DFT results

CaScSb (I4/mmm), (100) slab, 4.5 Å film by r²SCAN -> nearest-neighbor distance averaged over all atoms 3.021 Å, vertical distance between the film's topmost and bottommost nuclei 2.689 Å, closest atom–atom distance 2.929 Å
MgIn$_2$P$_2$ (P6$_3$/mmc), (10$\bar{1}$0) slab, 6.8 Å film by r²SCAN -> nearest-neighbor distance averaged over all atoms 2.623 Å, vertical distance between the film's topmost and bottommost nuclei 7.635 Å, closest atom–atom distance 2.587 Å
ordered GaSe$_{0.5}$S$_{0.5}$ (Cm), ultrathin sheet, 2 layers by r2SCAN+D3(BJ) -> nearest-neighbor distance averaged over all atoms 2.370 Å, separation of the outermost nuclei along the surface normal 12.76 Å, average layer spacing d$_{avg}$ 7.937 Å
Ti$_5$Te (Cmmm), (100) slab, 6.0 Å film by r²SCAN -> nearest-neighbor distance averaged over all atoms 2.751 Å, vertical distance between the film's topmost and bottommost nuclei 4.035 Å, closest atom–atom distance 2.720 Å
MgScCu2, (10-10) film, about 11 Å thick (on the ordered crystal's own axes), with Pd for the outermost Cu by PBEsol -> nearest-neighbor distance averaged over all atoms 2.550 Å, separation of the outermost nuclei along the surface normal 9.867 Å, nearest-neighbor distance between a substituted site and the rest of the film 2.527 Å
AgNi$_2$GaF$_8$ (Cmmm), (100) slab, 10.0 Å film by HSE06 -> nearest-neighbor distance averaged over all atoms 1.955 Å, vertical distance between the film's topmost and bottommost nuclei 9.382 Å, closest atom–atom distance 1.804 Å
LaYbSe$_3$ (Cmcm) by r²SCAN (remark: doubtful: two programs disagree under PBEsol) -> nearest-neighbor distance averaged over all atoms 2.816 Å, lattice parameter along the a axis 4.076 Å, b-axis lattice constant 13.17 Å, mean interatomic distance between selenium and its 2 nearest neighbouring atoms 2.795 Å [experimental value: a = 4.062, b = 13.094, c = 9.932 Å (diffraction, on the paper's own axes)]
Ag$_2$Al (P2$_1$/m), (010) slab, 8.9 Å film by r²SCAN -> nearest-neighbor distance averaged over all atoms 2.674 Å, vertical distance between the film's topmost and bottommost nuclei 7.454 Å, closest atom–atom distance 2.618 Å